First-principles data

| crystal | symmetry | case | measured | functional | remark | magnetic moment per atom [μ_B/atom] |
|---|---|---|---|---|---|---|
| Mn2Y2O7 | Fd-3m, No. 227 | -2.25% [001] uniaxial strain | unstrained Mn2Y2O7 (Fd-3m): saturation moment per atom 0.4818 μB (powder, 5 K, magnetization versus field) | r2SCAN | - | 0.5 |
| Mn3TiLi2O8 | Cmc21, No. 36 | - | - | r2SCAN | - | 0.0 |
| VPtSi | F-43m, No. 216 | - | - | PBE | - | 0.6 |
| Cr3CaO7 | Pmmn, No. 59 | - | - | PBE+U | - | 0.5 |
| MgMn4O8 | F-43m | - | - | SCAN | - | 0.8 |
| Hf2Co3Al | P63/mmc | - | - | PBE | - | 0.0 |
| Ca3Cu2FeO6 | P4/mmm | - | - | PBEsol | - | 0.3 |
| V2HfMoO8 | Cmmm | - | - | PBE | - | 0.3 |
| Cu5Ag2Co | P3m1, No. 156 | - | - | r2SCAN | - | 0.2 |
| Pt3ReS6Se2 | P2/m, No. 10 | - | - | PBE+D3(BJ) | - | 0.1 |
| NiFeN | P4/mmm, No. 123 | (001)-plane biaxial strain: +1.5% | - | PBEsol | - | 0.8 |
| Co2AgTa | P4/mmm, No. 123 | at the lattice parameters of TaRuCo2 | - | PBEsol | - | 0.0 |
| VMnN2Br2 | P-6m2, No. 187 | +1.5% biaxial strain parallel to (0001), zero out-of-plane strain | - | r2SCAN | - | 1.0 |
| FeMnY2O6 | P21/c, No. 14 | - | - | r2SCAN | - | 0.1 |
| RuHfSn2O6 | P4/mmm, No. 123 | - | - | PBEsol | - | 0.1 |
| YbReMnSb2 | P3m1 | +1.5% uniaxial strain along [0001] | - | PBE | 4f moments left out | 0.5 |